{"compound": "ordered Ge0.8Si0.2", "space_group": "I4_1/amd", "system": "(101) face, 11.8 Å film, hydrogen-capped", "method": "r²SCAN+rVV10+SOC", "electron affinity χ [eV]": 3.44}
{"compound": "YFeF6", "system": "Co atom occupying a Fe lattice site in a sheet, 16.7% Co", "method": "DFT (r2SCAN)", "electron affinity χ [eV]": 7.26}
{"compound": "KLiO", "space_group": "Cmce", "system": "(001) surface, 12.8 Å film", "method": "hybrid DFT (HSE06)", "electron affinity χ [eV]": 1.70}
{"compound": "OsTlO3", "space_group": "R-3", "system": "(11-20) face, 10.9 Å film", "method": "DFT (r2SCAN)", "electron affinity χ [eV]": 4.27}
{"compound": "Zn3S2Te", "space_group": "P6_3mc", "system": "(10-10) face, 10.3 Å film", "method": "DFT-PBEsol", "electron affinity χ [eV]": 4.15}
{"compound": "AlB2N3", "system": "O atom occupying a N lattice site in a sheet, 16.7% O", "method": "WC", "remark": "doubtful", "electron affinity χ [eV]": 2.86}
{"compound": "Ga6Se5S", "system": "Te atom occupying a Se lattice site (site 4 of 5) in a sheet, 1 in 15", "method": "DFT (r2SCAN)", "remark": "doubtful", "electron affinity χ [eV]": 3.67}
{"compound": "Ca2WO5", "space_group": "C2", "system": "(001) face, 10.7 Å film", "method": "DFT-PBEsol", "electron affinity χ [eV]": 2.05}
{"compound": "K2S3", "space_group": "Cmc2_1", "system": "(100) face, 10.8 Å film", "method": "DFT-PBEsol", "electron affinity χ [eV]": 3.41}
{"compound": "anti-K2NiF4-type K4OBr2", "system": "(100) face, 12.8 Å film", "method": "DFT (r2SCAN)", "electron affinity χ [eV]": 1.26}
{"compound": "IrBiO4", "system": "(001) film, about 7 Å thick (on the ordered crystal's own axes), with P for the outermost Bi", "method": "hybrid DFT (HSE06)", "electron affinity χ [eV]": 7.07}
{"compound": "CaPb2O2Cl2", "system": "In atom occupying a Pb lattice site in a sheet, 1 in 10", "method": "HSEsol", "remark": "doubtful", "electron affinity χ [eV]": 3.86}
{"compound": "InAl4PSb4", "space_group": "I-4", "system": "(100) face, 9.6 Å film", "method": "DFT (r2SCAN)", "electron affinity χ [eV]": 4.43}
{"compound": "In3As2Sb", "space_group": "Cmc2_1", "system": "(110) face, 8.6 Å film", "method": "DFT (LDA)", "electron affinity χ [eV]": 4.21}
{"compound": "BiSO3F", "space_group": "P2_1/m", "system": "(110) face, 7.6 Å film", "method": "TASK", "electron affinity χ [eV]": 1.89}
{"compound": "Mg2MnCl6", "system": "neutral Cl vacancy (next to 1 Mg and 2 Mn) in a sheet, 27-atom cell", "method": "HISS", "electron affinity χ [eV]": 3.11}
{"compound": "YGaSe2", "space_group": "R-3m", "system": "(11-20) face, 8.1 Å film", "method": "DFT-PBEsol", "electron affinity χ [eV]": 3.14}
{"compound": "InGa2AlS6", "space_group": "C2/c", "system": "(001) face, 6.2 Å film", "method": "DFT-PBEsol", "electron affinity χ [eV]": 4.41}
{"compound": "MoTe2", "space_group": "P-6m2", "system": "2D sheet, 2 layers", "method": "LAK", "electron affinity χ [eV]": 3.69, "measured": "MoTe2 (P63/mmc): electron affinity 4.14 eV (film, 5.6 nm, UPS valence edge combined with the Tauc gap)"}
{"compound": "KAuO2", "space_group": "Cmcm", "system": "(100) surface, 8.7 Å film", "method": "DFT (r2SCAN)", "electron affinity χ [eV]": 2.37}
{"compound": "W3Mo2S7Se3", "space_group": "Cm", "system": "sheet, 1 layer", "method": "vdW-DF3-opt2", "remark": "doubtful", "electron affinity χ [eV]": 3.96}
{"compound": "LaAuO", "space_group": "P4/nmm", "system": "(101) face, 7.0 Å film", "method": "AM05", "electron affinity χ [eV]": 2.74}
{"compound": "CoAsS", "space_group": "Pca2_1", "system": "(010) face, 5.5 Å film", "method": "PBEsol+U", "electron affinity χ [eV]": 4.61}
{"compound": "Sn6SSe5", "space_group": "C2/m", "system": "(010) face, 12.6 Å film", "method": "hybrid DFT (HSE06)", "electron affinity χ [eV]": 3.69}